Simulation summary

r²SCAN run on GdCoGe3 [Fmm2] finished: magnetization M = 1.39 μB/atom
DFT-LDA run on MoCo3 [P63/mmc], on the lattice of MoRh3 finished: magnetization M = 0.24 μB/atom
HSE run on gamma′-trinickel aluminide finished: magnetization M = 0.30 μB/atom; vs measured: saturation moment per atom = 0.0563 μB (magnetization measurement)
HISS run on S₃SeTe₂V₃ [Cm, no. 8], keeping the Mo₃S₃SeTe₂ lattice finished: magnetization M = 0.33 μB/atom
WC run on MnAu2 [I4/mmm] finished: magnetization M = 1.35 μB/atom; vs measured: saturation moment per atom = 1.13 μB (tetragonal, in a saturating field, field-induced ferromagnetic state, fields up to 300 kOe, pulsed-field magnetization)
HSE12s run on B2 cobalt monosilicide finished: magnetization M = 0.47 μB/atom
rVV10 run on S₄TiV [P2/m, no. 10], keeping the HfVS₄ lattice finished: magnetization M = 0.17 μB/atom
HSE run on BaMn₂OP₂ [P4/mmm, no. 123] finished: magnetization M = 0.00 μB/atom
SCAN+rVV10 run on Ni₂VZn [P4/mmm, no. 123], keeping the VRu₂Zn lattice finished: magnetization M = 0.64 μB/atom
GGA-PBEsol run on L12 FePt3 [Pm-3m], -0.8% biaxial strain in the (001) plane (remark: not the ground state) finished: magnetization M = 1.07 μB/atom; vs measured: unstrained Fe0.25Pt0.75 (alloy, Fm-3m): saturation moment per atom = 0.94 μB (4.2 K, magnetization)
HSE run on Cu₂FeNi [P4mm, no. 99] finished: magnetization M = 0.96 μB/atom
HSE run on FeInPt₂ [P4/mmm, no. 123] (remark: not the ground state) finished: magnetization M = 0.92 μB/atom